Computed values

Compound, Symmetry, Case, Method, Remark, Atomic volume [Å³/atom], experiment
Ca2Ir2GaSi, No. 99, -, r2SCAN meta-GGA, -, 20.4, -
Ba2GeO4, No. 139, +2% strain applied along the [001] axis, rigid-ion Morse (force field), -, 14.7, -
α-BeO, -, +1% strain applied along the [1-100] axis, r2SCAN meta-GGA, -, 6.9, unstrained BeO (P63mc): volume 6.90 Å³/atom (diffraction)
CaZrP2, No. 166, -, r2SCAN meta-GGA, -, 21.3, -
Ag3TaSe2Te2, Cmm2, -, r2SCAN meta-GGA, -, 31.7, -
Hf4In, No. 71, -, r2SCAN meta-GGA, -, 22.2, -
InGa6P7, No. 160, -, optB88-vdW, -, 21.9, -
Mg3ZnO4, No. 44, P = 4 GPa, BEEF-vdW, -, 11.2, -
Cu2AlGaS4, No. 82, -, WC, -, 18.5, -
B-Ta2O5, -, biaxially strained by -1.5% in the (001) plane, r2SCAN+SOC, -, 11.7, unstrained Ta2O5 (Pmmm): volume 12.73 Å³/atom (diffraction)
SnTe, No. 36, -, r2SCAN+rVV10, -, 32.3, SnTe (Fm-3m): volume 31.45 Å³/atom (diffraction)
VPtGe, No. 11, biaxially strained by +4.5% in the (100) plane, HSE06 hybrid DFT, -, 14.8, -
Sc2GaAlN4, No. 123, P = 4.5 GPa, HSE12, -, 10.0, -
Cs2RbBr3, No. 164, -, DFT-LDA, -, 40.9, -
SrCaI4, No. 65, -, DFT (PBEsol), -, 44.1, -
Ca2Sc2Si2O, No. 139, -, r2SCAN-L, -, 20.2, -
Al2AsBi, No. 122, -, DFT (PBEsol), -, 27.0, -
Mg6IrCu2, P-3m1, -, DFT (PBEsol), -, 16.9, -
Cd4Hg2Se2TeS3, No. 5, -, HSE06 hybrid DFT, -, 28.3, -
RbAlPH, No. 186, biaxially strained by -3% in the (0001) plane, DFT-LDA, -, 19.8, -
α-SnS, -, -1.5% strain applied along the [010] axis, DFT-LDA, doubtful: it relaxed to a cell whose proportions differ from the given one's by over 8%, 22.9, unstrained SnS (Pnma): volume 24.31 Å³/atom (diffraction)
cubic TiS2, Fd-3m, -, MS0, -, 20.2, TiS2 (C2/m): volume 39.12 Å³/atom (diffraction)
In4N2PBi, No. 156, -, HSE06 hybrid DFT, -, 22.2, -
HfCuSn, P63mc, -1% uniaxial strain along [1-100], DFT (PBEsol), -, 17.9, -